Simulation summary

According to PET-OMat-S (machine-learned potential), orthorhombic NbW2Mo (space group Pmmm) has an arithmetic mean of the Voigt and Reuss shear moduli of 102.1 GPa, a Young's modulus E in the Hill approximation of 270.2 GPa, a ν (Hill average) of 0.323, a polycrystalline P-wave velocity of 5.283 km/s, a shear sound speed (polycrystalline) of 2.703 km/s and a Debye temperature from elastic constants of 353.9 K. According to GW (G0W0@LDA), orthorhombic barium titanium oxide has a calculated E_gap of 3.76 eV. In the lab, BaTiO3 (perovskite) shows a band gap of 3.2 eV (approximate, undoped). According to CHGNet 0.3.0+D3(BJ) (machine-learned potential), monoclinic indium(II) sulfide (InS) (space group C2/m) (+1% (010) biaxial strain) (remark: doubtful: it relaxed to a cell whose proportions differ from the given one's by over 8%) has an atomic volume of 23.3 Å³ per atom. Measurements on unstrained InS (Pnnm) find a volume of 23.29 Å³/atom (diffraction). At the GW (G0W0@PBE) level, trigonal MgCdZnO3 (space group P3m1) ([1-100] axis strained uniaxially by +1.5%) shows a calculated E_gap of 2.08 eV.